DFT results

Ge3Si3N8 (R-3m), -1.2% uniaxial strain along [0001]
functional: HSE06@PBE
calculated band gap: 3.95 eV

sellaite (magnesium fluoride), P = 2.5 GPa
functional: PBEsol
calculated band gap: 7.17 eV
observed: MgF2 (P42/mnm) at ambient pressure: band gap = 12.4 eV (reflectance)